DFT results

Within LAK, ordered GeS₀.₅SeTe₀.₅ [P3m1, No. 156] (remark: doubtful: it includes the strain energy of another functional's geometry) is found to have an energy of formation of 0.02 eV/atom. Within PBEsol, KF₂ [R3̄m, No. 166] is found to have a volume of 20.8 Å³/atom. MgPb2SnS4 [P2/m] (+2.4% uniaxial strain along [100], other dimensions held) was studied in PBEsol (remark: without LO-TO splitting), where its top optical phonon equals 239 cm-1. Within r²SCAN+D4, CsKAuP [P2₁/m, No. 11] (2 GPa) is found to have a volume of 29.0 Å³/atom. Y₃Ru₂Zn [P4/mmm, No. 123] was studied in r2SCAN, where its resistivity from phonons at 300 K (in the basal plane) equals 14.98 μΩ cm, its resistivity from phonons at 300 K (along c) equals 23.87 μΩ cm, its electron-phonon coupling constant λ equals 0.435 and its electrons' mean free path at 300 K equals 8.007 nm. Within PBEsol, CuIn₃P₂Te₂ [P4̄m2, No. 115] is found to have an elastic constant C44 of 33.65 GPa, a Poisson's ratio (Hill average) of 0.311, a longitudinal speed of sound in a polycrystal of 4.081 km/s, a transverse speed of sound in a polycrystal of 2.139 km/s and an elastic Debye temperature of 236.1 K. Within optB86b-vdW+SOC, cubic Mn₂RuSn [F4̄3m, No. 216] ((111)-plane biaxial strain: -1.5%) is found to have a net moment of 1.75 μB/atom. Within r²SCAN+D4, Au₄Al₃ [I4/mmm, No. 139] (+5.4% shear deformation between [110] and [001]) is found to have a density of states within about 0.2 eV of the Fermi level of 0.148 states/eV per atom. Au₂Zn [Cmc2₁, No. 36] was studied in r²SCAN+SOC, where its energy of formation equals -0.15 eV/atom. Pb₃ZnS₄ [P4/mmm, No. 123] was studied in r²SCAN+SOC, where its volume equals 24.6 Å³/atom. Within PBEsol, Ba₂NiAgAs₂ [P6̄m2, No. 187] is found to have a density of states within about 0.2 eV of the Fermi level of 0.629 states/eV per atom, a shear modulus (Hill average) of 29.90 GPa, a Young's modulus (Hill average) of 76.95 GPa, an elastic constant C11 of 111.5 GPa, an elastic constant C12 of 55.06 GPa and an elastic constant C13 of 33.12 GPa. Within PET-OMat-S (machine-learned potential), Ga₂S₂Se [Cc, No. 9] ((001)-plane biaxial strain: -1%) is found to have a volume of 24.0 Å³/atom. Within r2SCAN, scheelite-type BiAsO₄ (remark: without LO-TO splitting) is found to have a top optical phonon of 809 cm-1. B1 ScP was studied in LDA, where its volume equals 17.7 Å³/atom. In the lab, ScP (Fm-3m) shows a volume of 18.74 Å³/atom (diffraction). Cs₂Sr₂BiAs [P4mm, No. 99] was studied in r2SCAN (remark: without LO-TO splitting), where its top optical phonon equals 141 cm-1. Within PBE0, Ga3ScO6 [R-3] is found to have a theoretical band gap of 5.13 eV.